DFT results

Within hybrid DFT (HSE06), Bi4SnTe7 (P-3m1) is found to have a calculated bandgap of 0.7 eV.
Within hybrid DFT (HSE06), hexagonal InDy2Se (P6_3/mmc) (remark: 4f levels left out) is found to have a calculated bandgap of 0.0 eV.
Within hybrid DFT (HSE06), PtHf12Sn3O32 (C2) is found to have a calculated bandgap of 4.2 eV.
Within DD-r²SCANH with spin-orbit coupling, AgAlTe2 (I-42d) is found to have a calculated bandgap of 2.2 eV. As measured, it has a band gap of 2.3 eV.